| formula | space group | functional | result | experiment |
|---|---|---|---|---|
| EuPd2Al3 | No. 191 | r2SCAN meta-GGA | volume 18.3 Å³ per atom | volume = 18.41 Å³/atom (diffraction) |
| In8As7P | No. 216 | r²SCAN+rVV10 | bulk modulus 61 GPa | - |
| Sr8PtSi2O14 | C2 | r2SCAN meta-GGA | distance to the next valence band 0.11 eV | - |
| Y3In2Al4 | C2/m | r2SCAN meta-GGA | mean Bader basin volume (Y) 17.2 Å³; mean Bader basin volume (In) 31.9 Å³; mean Bader basin volume (Al) 21.3 Å³ | - |
| Ni15GaAl4 | No. 123 | r2SCAN meta-GGA | states at the Fermi level per eV per atom of its element (Ni 3d) 0.54; states at the Fermi level per eV per atom of its element (Ga 4s) 0.10; states at the Fermi level per eV per atom of its element (Ga 4p) 0.14; states at the Fermi level per eV per atom of its element (Al 3p) 0.12 | - |
| NaNdO2 | I41/amd | r2SCAN meta-GGA | hole mass (in the ab plane) 0.67 m_e; hole mass (along c) 45 m_e | - |
| TaVMo2B4 | No. 38 | r2SCAN meta-GGA | states at the Fermi level 0.44 per eV per atom | - |
| Mg2Pd3Au2 | C2/m | r2SCAN meta-GGA | mean Bader basin volume (Mg) 5.5 Å³; mean Bader basin volume (Pd) 18.7 Å³; mean Bader basin volume (Au) 22.7 Å³ | - |